formula & symmetry & case & theory & remark & volume per atom [Å^3/atom] & lab value \\
\hline
ordered Y$_{3}$Zn$_{0.5}$Cd$_{0.5}$N & P4/mmm & m/n superlattice, m = 1, n = 1 & PET-OMat-S (machine-learned potential) & - & 21.7 & - \\
BiIn$_{4}$Au$_{4}$Sb & P-3m1 & m/n superlattice, m = 2, n = 2 & PET-MAD-S 1.6 (machine-learned potential) & - & 24.3 & - \\
TaZrInGa & P4mm & - & PET-OMAD-S (machine-learned potential) & - & 18.4 & - \\
NbAs & I41md & - & hybrid DFT (HSE06) & - & 17.2 & volume = 17.39 Å³/atom (diffraction) \\
ordered Sn$_{0.5}$Ge$_{0.5}$O$_{2}$ & I-4m2 & - & DFT-PBEsol & - & 12.1 & - \\
SrSbO2Cl & P21/m & - & DFT (r2SCAN) & - & 21.4 & - \\
powellite (MoCaO$_{4}$) & - & - & DFT-PBEsol & - & 12.8 & volume = 12.98 Å³/atom (diffraction) \\
orthorhombic Ni$_{3}$Ta & - & - & PET-OMat-S (machine-learned potential) & - & 12.3 & volume = 12.34 Å³/atom (diffraction) \\
Cu$_{2}$Pd$_{3}$ & R-3m & - & DFT-PBEsol & - & 13.4 & - \\
Zr3Pb & P63/mmc & - & DFT (r2SCAN) & - & 22.9 & - \\
Fe$_{2}$CoMn & P4/mmm & m/n superlattice, m = 4, n = 4 & MEAM (force field) & - & 11.8 & - \\
ZnMgC$_{3}$ & P2/c & m/n superlattice, m = 2, n = 2 & hybrid DFT (HSE06) & - & 12.4 & - \\
Zr2NbVC2N2 & Pmm2 & 1 + 1 superlattice & DFT-PBEsol & - & 10.9 & - \\
IrRu$_{2}$Hf$_{3}$ & P4/mmm & - & HSE12s & - & 17.0 & - \\
ScCo2Ga2 & I4/mmm & - & DFT (r2SCAN) & - & 14.8 & - \\
orthorhombic Cu$_{2}$GeSe$_{3}$ & Imm2 & - & PET-OMAD-S (machine-learned potential) & - & 21.1 & Cu2GeSe3 (Cc): volume = 21.48 Å³/atom (293 K, diffraction) \\
InGa3PNAs2 & Pmm2 & 1 + 1 superlattice & GFN1-xTB (tight binding) & - & 21.1 & - \\
NiCoPt$_{6}$Fe$_{4}$ & P4/mmm & m/n superlattice, m = 1, n = 1 & EAM (force field) & - & 12.8 & - \\
LaWN2 & P4/mmm & - & hybrid DFT (HSE06) & - & 14.2 & - \\
Fe$_{2}$YLaC$_{4}$ & P1 & m/n superlattice, m = 2, n = 2 & DFT-PBEsol & doubtful & 12.5 & - \\
Ni$_{2}$Rh$_{4}$Sc$_{2}$BC & P4/mmm & m/n superlattice, m = 2, n = 2 & DFT-PBEsol & - & 12.7 & - \\
Ca2LaScCu2Se6 & P-1 & 2 + 2 superlattice & hybrid DFT (HSE06) & - & 24.2 & - \\
ordered AgSbTe$_{0.5}$Se$_{0.5}$ & Pmc2$_{1}$ & m/n superlattice, m = 1, n = 1 & PET-OMat-S (machine-learned potential) & - & 32.0 & - \\
PdNiSi & P4/nmm & - & DFT (r2SCAN) & - & 12.6 & - \\